Q: What does HSE06 give for hexagonal Mn6SiGe2 [P-62m] (remark: doubtful; without LO-TO splitting)?
A: The maximum zone-center phonon frequency (no LO-TO splitting) is 388 cm^-1.

Q: What does MACE-MPA-0 (machine-learned potential) give for rhombohedral Al3In4As2Sb5 [R3m] (remark: without LO-TO splitting)?
A: The maximum zone-center phonon frequency (no LO-TO splitting) is 309 cm^-1.

Q: What does PBEsol give for trigonal IrPbNaH6 [P3m1] (remark: without LO-TO splitting)?
A: The maximum zone-center phonon frequency (no LO-TO splitting) is 2019 cm^-1.

Task: estimate the HSE06 result for tetragonal PdNi3 [I4/mmm] (in the Pt3Pd lattice) (remark: doubtful: the run may have ended in a false, metastable or unconverged electronic or spin state; without LO-TO splitting).
Answer: maximum zone-center phonon frequency (no LO-TO splitting) 220 cm^-1

Q: What does PET-MAD-S 1.6 (machine-learned potential) give for trigonal Zr3C2 [P-3m1] (+1.5% isotropic strain within the (11-20) plane) (remark: without LO-TO splitting)?
A: The maximum zone-center phonon frequency (no LO-TO splitting) is 569 cm^-1.

Q: What does PET-OMAD-S (machine-learned potential) give for BaMgPd2Cd2 [P-3m1] (on the lattice of BaMgPd2Zn2) (remark: without LO-TO splitting)?
A: The maximum zone-center phonon frequency (no LO-TO splitting) is 255 cm^-1.

Task: estimate the PBEsol result for tetragonal RhCaGeSi2 [I4mm] (remark: without LO-TO splitting).
Answer: maximum zone-center phonon frequency (no LO-TO splitting) 377 cm^-1

Task: estimate the PBEsol result for orthorhombic SnAg3 (remark: without LO-TO splitting).
Answer: maximum zone-center phonon frequency (no LO-TO splitting) 161 cm^-1

In experiments on unstrained Sb2Te3 (rhombohedral, R-3m), the highest zone-centre phonon is 165 cm⁻¹ (Raman spectroscopy).
Q: What does rVV10 give for rhombohedral Sb2Te3 [R-3m] (under +2.4% shear between [1-100] and [11-20]) (remark: without LO-TO splitting)?
A: The maximum zone-center phonon frequency (no LO-TO splitting) is 155 cm^-1.

Q: What does r2SCAN give for cubic AlYF6 [Fm-3m] (remark: without LO-TO splitting)?
A: The maximum zone-center phonon frequency (no LO-TO splitting) is 660 cm^-1.

Task: estimate the r2SCAN result for tetragonal Ga2GeS [I-42d] (remark: without LO-TO splitting).
Answer: maximum zone-center phonon frequency (no LO-TO splitting) 299 cm^-1

Q: What does rVV10 give for monoclinic C2H3AgClN [P21/m] (under 4.5 GPa) (remark: without LO-TO splitting)?
A: The maximum zone-center phonon frequency (no LO-TO splitting) is 3046 cm^-1.

Q: What does MACE-MPA-0 (machine-learned potential) give for Ga2Al3S8 [C2/m] (remark: without LO-TO splitting)?
A: The maximum zone-center phonon frequency (no LO-TO splitting) is 362 cm^-1.

In the lab, WBaO4 (I41/a) shows a highest zone-centre phonon of 926 cm⁻¹ (scheelite, single crystal, 300 K, Raman scattering).
Q: What does r2SCAN give for scheelite-type WBaO4 [I41/a] (relaxed from I41/a) (remark: without LO-TO splitting)?
A: The maximum zone-center phonon frequency (no LO-TO splitting) is 934 cm^-1.

Task: estimate the PBEsol result for orthorhombic WGe5C6 [C222] (remark: without LO-TO splitting).
Answer: maximum zone-center phonon frequency (no LO-TO splitting) 761 cm^-1

Q: What does HSE06 give for cubic Cu3Hf [Pm-3m] (remark: without LO-TO splitting)?
A: The maximum zone-center phonon frequency (no LO-TO splitting) is 162 cm^-1.

Task: estimate the PBEsol result for trigonal KScTe2 [P-3m1] (remark: without LO-TO splitting).
Answer: maximum zone-center phonon frequency (no LO-TO splitting) 246 cm^-1

Task: estimate the PET-OMat-S+D3(BJ) (machine-learned potential) result for monoclinic Cu2ThK2S4 [C2/m] (under 6 GPa) (remark: without LO-TO splitting).
Answer: maximum zone-center phonon frequency (no LO-TO splitting) 342 cm^-1

Task: estimate the r2SCAN result for monoclinic CaC2N2Se2 [C2/c] (remark: without LO-TO splitting).
Answer: maximum zone-center phonon frequency (no LO-TO splitting) 2074 cm^-1

Q: What does r2SCAN give for rhombohedral AgCsBr2 [R-3m] (in the RbAgBr2 lattice) (remark: without LO-TO splitting)?
A: The maximum zone-center phonon frequency (no LO-TO splitting) is 132 cm^-1.

Q: What does PBEsol give for orthorhombic Al2ZnNiIr2Zr3 [Amm2] (remark: without LO-TO splitting)?
A: The maximum zone-center phonon frequency (no LO-TO splitting) is 311 cm^-1.

Task: estimate the PBEsol result for tetragonal AlZnCuAu [P4mm] (remark: without LO-TO splitting).
Answer: maximum zone-center phonon frequency (no LO-TO splitting) 300 cm^-1

Task: estimate the PBEsol result for Ga2AsPSe6Te2 [P1] (remark: without LO-TO splitting).
Answer: maximum zone-center phonon frequency (no LO-TO splitting) 394 cm^-1

Q: What does HSE06+D3(BJ) give for BaBi2O4 [C2/m] (-1.2% biaxial strain in the (100) plane) (remark: without LO-TO splitting)?
A: The maximum zone-center phonon frequency (no LO-TO splitting) is 681 cm^-1.